First-principles data

According to PET-OMat-S (machine-learned potential), CdHgSnTe4 in I-4 has an incompressibility of 20 GPa.

At the SevenNet-l3i5 (machine-learned potential) level, VCrN2 in P4/mmm shows an incompressibility of 281 GPa.

At the DFT (PBE) level, InGa3Sb4 in Amm2 shows an incompressibility of 42 GPa.

According to SevenNet-0 (machine-learned potential), TiTaMoCo9 in P4mm has an incompressibility of 207 GPa.

At the DFT (PBE) level, YSc2N3 in Immm shows an incompressibility of 181 GPa.

At the DFT (PBEsol) level, cubic perovskite CaRuO3 shows an incompressibility of 180 GPa.

According to MACE-MPA-0 (machine-learned potential), RuCo3Si8 in C2/m has an incompressibility of 175 GPa.

According to DFT (PBE), Cu in Fm-3m has an incompressibility of 142 GPa. In the lab, it shows a bulk modulus of 140 GPa (fcc).

At the DFT (PBE) level, Cd3Se2Te in P-3m1 shows an incompressibility of 56 GPa.

At the MACE-MPA-0+D3(BJ) (machine-learned potential) level, In3GaSe4 in P3m1 shows an incompressibility of 31 GPa.

At the DFT (PBE) level, IrCo3Si4 in R3 shows an incompressibility of 226 GPa.

At the PET-MAD-S 1.6 (machine-learned potential) level, Sn6GePb9 in R3m shows an incompressibility of 36 GPa.

According to PET-OMat-S (machine-learned potential), FeRh2Pd in P4mm has an incompressibility of 170 GPa.

At the PET-MAD-S 1.6 (machine-learned potential) level, WTeS6 in P4/mmm shows an incompressibility of 53 GPa.

At the PET-OMat-S (machine-learned potential) level, CoNi3B2 in Fmm2 shows an incompressibility of 257 GPa.

At the PET-MAD-S 1.6 (machine-learned potential) level, NbSiC2 in R3m shows an incompressibility of 196 GPa.

According to PBE+D3, InAlPAs in P3m1 has an incompressibility of 65 GPa.

According to SevenNet-0 (machine-learned potential), ScGaAl2N4 in P3m1 has an incompressibility of 177 GPa.

At the PET-OMAD-S (machine-learned potential) level, B1 ScP shows an incompressibility of 99 GPa.

According to DFT (PBEsol), hexagonal WN in P-6m2 has an incompressibility of 409 GPa. Experiment gives it a bulk modulus of 342 GPa (powder, hydrostatic volume compression).

According to MACE-MPA-0 (machine-learned potential), AlGaN2 in R-3m has an incompressibility of 222 GPa.

According to PET-MAD-S 1.6+D3(BJ) (machine-learned potential), MgTe in Fm-3m has an incompressibility of 47 GPa.

According to DFT-LDA, zinc-blende SiGe (at a pressure of 4 GPa) has an incompressibility of 102 GPa.

At the DFT (PBE) level, alpha-Sn in Fd-3m shows an incompressibility of 37 GPa. Experimentally, it has a bulk modulus of 42.5 GPa (semiconducting form).

At the PET-OMat-S (machine-learned potential) level, PdFe2Co in P-6m2 shows an incompressibility of 130 GPa.

According to PET-OMat-S (machine-learned potential), CoCu in Cm has an incompressibility of 166 GPa.

According to MACE-MPA-0 (machine-learned potential), PdPtGe2 in P4mm has an incompressibility of 127 GPa.

At the PET-OMAD-S (machine-learned potential) level, Cd2Zn2S3Se in P3m1 shows an incompressibility of 64 GPa.

At the DFT (PBE) level, fluorite-type PtSn2 in Fm-3m shows an incompressibility of 92 GPa.

At the r²SCAN+D3(BJ) level, InGaSb2 in P3m1 shows an incompressibility of 49 GPa.

At the MACE-MPA-0 (machine-learned potential) level, Fe7Co in P2/m shows an incompressibility of 212 GPa.

According to PET-MAD-S 1.6 (machine-learned potential), Ta2VN3 in P-6m2 has an incompressibility of 298 GPa.